First-principles data

Q: What does PBEsol give for Zn₂PbCs₂S₄ (C2/m, No. 12)?
A: The refractive index at 193 nm is 1.994, the extinction coefficient at 193 nm is 1.504 and the direction-averaged n(0) is 2.414.

Q: What does PBEsol give for RuAu2O2F4 (C2/m)?
A: The refractive index at 193 nm is 1.506 and the extinction coefficient at 193 nm is 0.777.

Task: estimate the PBEsol result for GaPtMg (P6̄m2, No. 187) (remark: doubtful: two programs disagree under PBEsol).
Answer: refractive index at 193 nm 1.398

Task: estimate the r2SCAN+rVV10 result for SnC₆Si (Amm2, No. 38) (under uniaxial strain of -2% in the [010] direction) (remark: doubtful: the cells may differ in a second way, such as a distortion that only some of them made, so their differences needn't come from the stated change).
Answer: refractive index at 193 nm 1.038 and extinction coefficient at 193 nm 0.958

Task: estimate the r2SCAN result for Mg4ZrAg5 (P4/mmm).
Answer: refractive index at 193 nm 0.847 and extinction coefficient at 193 nm 1.498

Task: estimate the DD-RSH-CAM result for Cs₄Ge₂Cl₄IBr₃ (Amm2, No. 38).
Answer: refractive index at 193 nm 1.708

Q: What does r2SCAN give for SnAuAg (F4̄3m, No. 216) (remark: doubtful: two programs disagree under PBEsol)?
A: The refractive index at 193 nm is 0.939.

Task: estimate the PBEsol result for CdHfSi2O7 (C2) (remark: doubtful: two programs disagree under PBEsol).
Answer: refractive index at 193 nm 2.127

Q: What does PBEsol give for BiMgRbCl₆ (P312, No. 149)?
A: The refractive index at 193 nm is 1.253, the extinction coefficient at 193 nm is 0.544, the direction-averaged n(0) is 1.724 and the birefringence (n_e − n_o) is -0.155.

Task: estimate the optPBE-vdW result for Mg2Y3 (P4/mmm) (at 4.5 GPa) (remark: doubtful).
Answer: refractive index at 193 nm 1.297

Task: estimate the PBEsol result for PdK₂F₃Cl (Amm2, No. 38) (remark: doubtful: two programs disagree under PBEsol).
Answer: refractive index at 193 nm 0.880

Task: estimate the TPSS result for Cd5Se4Te (I4/mmm) (remark: doubtful).
Answer: refractive index at 193 nm 1.240

Q: What does PBEsol give for GaAlAu₁₀Ca₂ (P4̄m2, No. 115) (remark: doubtful)?
A: The refractive index at 193 nm is 1.418.

Task: estimate the PBEsol result for CsBaP (F-43m) (remark: doubtful: two programs disagree under PBEsol).
Answer: refractive index at 193 nm 0.732 and extinction coefficient at 193 nm 1.530

Q: What does r2SCAN give for Ga₅In₃Sb₅As₃ (Pmm2, No. 25) (remark: doubtful)?
A: The refractive index at 193 nm is 0.915.

Q: What does HSE06 give for Sr3GeO (Pnma) (at 6 GPa)?
A: The refractive index at 193 nm is 1.353 and the extinction coefficient at 193 nm is 1.365.

Task: estimate the r2SCAN result for Au6Al (R-3) (remark: doubtful: two programs disagree under PBEsol).
Answer: refractive index at 193 nm 1.653

Task: estimate the rev-vdW-DF2 result for NbTaS₄ (P2/m, No. 10).
Answer: refractive index at 193 nm 2.116 and extinction coefficient at 193 nm 2.202

Task: estimate the PBEsol result for TcLiO₄ (Cmcm, No. 63).
Answer: refractive index at 193 nm 1.815, extinction coefficient at 193 nm 1.582 and direction-averaged n(0) 1.794

Task: estimate the PBEsol result for Ag₂Au₄Y (I4/mmm, No. 139) (remark: doubtful: two programs disagree under PBEsol).
Answer: refractive index at 193 nm 0.961

Q: What does r2SCAN give for ZrIr (Pmma)?
A: The refractive index at 193 nm is 1.731 and the extinction coefficient at 193 nm is 2.764.

Q: What does PBEsol give for Al₅CuPtAg (P4mm, No. 99) (remark: doubtful: two programs disagree under PBEsol)?
A: The refractive index at 193 nm is 0.966.

Q: What does PBEsol give for Ga₅In₃N₅As₃ (Pmm2, No. 25) (remark: doubtful)?
A: The refractive index at 193 nm is 1.845.

Q: What does r2SCAN give for CaNiO2 (P4/mmm)?
A: The refractive index at 193 nm is 1.455 and the extinction coefficient at 193 nm is 0.772.

Task: estimate the HSE06 result for AlGa₄P₅ (I4̄m2, No. 119) (remark: doubtful).
Answer: refractive index at 193 nm 2.092

Task: estimate the PBEsol result for Li9NSe3 (Pm-3m).
Answer: refractive index at 193 nm 2.108, extinction coefficient at 193 nm 1.676, direction-averaged n(0) 2.245 and birefringence (n_e − n_o) 0.000

Q: What does r2SCAN+rVV10 give for Ga₂Se₃ (Pnma, No. 62) (in the Sb₂Se₃ lattice) (remark: doubtful)?
A: The refractive index at 193 nm is 1.753 and the extinction coefficient at 193 nm is 1.849.
Experimentally, unstrained Ga2Se3 (F-43m) has a refractive index of 2.7 (Wemple-DiDomenico fit to the index from reflectance below the gap).

Q: What does HSE06 give for NaClF₆ (R3̄, No. 148) (remark: doubtful: two programs disagree under PBEsol)?
A: The refractive index at 193 nm is 1.411 and the extinction coefficient at 193 nm is 0.000.

Task: estimate the PBEsol result for LiAlW2O8 (P-3m1).
Answer: refractive index at 193 nm 2.256, extinction coefficient at 193 nm 0.836, direction-averaged n(0) 1.850 and birefringence (n_e − n_o) -0.078

Task: estimate the PBEsol result for AlVO4 (I41/amd).
Answer: refractive index at 193 nm 1.665, extinction coefficient at 193 nm 0.706, direction-averaged n(0) 2.086 and birefringence (n_e − n_o) 0.000

Q: What does PBEsol give for NiAu2 (I4/mmm) (remark: doubtful: two programs disagree under PBEsol)?
A: The refractive index at 193 nm is 1.546.

Task: estimate the PBEsol result for Ba₂GeS₃ (C2/c, No. 15) (remark: doubtful).
Answer: refractive index at 193 nm 1.808